Calculated properties

PBE gives WVO4 (Pmma) a maximum first-shell W–neighbour separation r_max of 1.992 Å. PBEsol predicts that GeSi2 (P-3m1) (+1% biaxial strain in the (0001) plane) has a directional harmonic mean hole mass ⟨1/mh*⟩⁻¹ of 0.215 mₑ, an E(ε) − E(0) of 2.523 meV per atom and a ⟨σ∥⟩ (tension positive) of 1.973 GPa. r²SCAN predicts that Er (P63/mmc) (remark: not the ground state; doubtful) has an average volume per atom of 32.6 Å3/atom. As measured, it has a volume of 30.50 Å³/atom (43 K, diffraction). PET-MAD-S 1.6 (machine-learned potential) predicts that ScYAlN3 (P3m1) has a lowest zone-center optical phonon frequency (negative if imaginary) of 151.7 cm^-1.